First-principles data

| Formula | Symmetry | Case | Functional | Remark | Average volume per atom [Å³ per atom] | lab value |
|---|---|---|---|---|---|---|
| strontium hafnium oxide (SrHfO3) | R-3, rhombohedral | - | DFT (LDA) | - | 14.1 | - |
| elemental rhodium (Rh) | R-3m, rhombohedral | - | DFT (LDA) | - | 13.3 | Rh (Fm-3m): volume 13.75 Å³/atom (diffraction) |
| Nb6SnIr | Pm-3 | - | SCAN | - | 17.6 | - |
| TaRu3 | P63/mmc, hexagonal | - | DFT-HSE06 | - | 14.3 | - |
| CuScSn | P63mc | - | DFT-HSE06 | - | 19.2 | - |
| LiHfRhSi | F-43m, cubic | - | PET-OMAD-S (machine-learned potential) | - | 14.3 | - |
| W2InSi3 | P4mm, tetragonal | - | DFT-r2SCAN | - | 15.1 | - |
| BeZnSi2Sb3P | P1, triclinic | - | LC-ωPBE | - | 22.6 | - |
| Be2PN3 | Cmc21, orthorhombic | pressurized to 2.5 GPa | DFT-r2SCAN | - | 7.7 | - |
| YGaTe3 | Cmc21, orthorhombic | - | rVV10 | - | 34.8 | - |
| Mg2Hg2S3Se | R3m, rhombohedral | - | DFT-PBEsol | - | 24.7 | - |
| ScSbCr2O6 | R3, rhombohedral | - | HISS | not the ground state | 11.0 | - |